Calculated properties

* GaAlB₂N₄ [P3m1]: PET-OMat-S (machine-learned potential) volume 9 A^3/atom
* PdNiTe₄ [P2/m], +1.5% equibiaxial strain in (001): PBE+D3(BJ) volume 23 A^3/atom
* GeSi2 [Cm]: PBE volume 22 A^3/atom
* GeSn3O8 [C2/m]: PBEsol volume 11 A^3/atom
* Ni₂Zn₂BiAs [P4mm]: SevenNet-l3i5 (machine-learned potential) (remark: doubtful: it relaxed to a cell whose proportions differ from the given one's by over 8%) volume 16 A^3/atom
* SrBaTi₂O₆ [Fm-3m]: PBE volume 13 A^3/atom
* chalcopyrite AgGaS₂ [I-42d]: LDA volume 21 A^3/atom [lab value: volume = 21.30 Å³/atom (diffraction)]
* RhIr₂NbO₈ [Imm2]: MACE-MPA-0 (machine-learned potential) volume 11 A^3/atom
* Y₂InGaO₆ [R3], 12 GPa: PBEsol volume 12 A^3/atom
* zincblende SnGe: PBEsol volume 29 A^3/atom
* IrCo₃ [R-3m]: PBE volume 12 A^3/atom
* CuAlSiO₄ [I2₁2₁2₁], 3 GPa: AM05 volume 11 A^3/atom
* NaLiAs2Se4 [Cm]: PET-OMat-S (machine-learned potential) volume 24 A^3/atom
* ScInSnSiO₇ [P1]: LDA volume 13 A^3/atom
* AsTe [Fm-3m]: PBEsol volume 25 A^3/atom
* In₄PAs₂Sb [Pm], ε_[010] = -3%, uniaxial: LDA volume 28 A^3/atom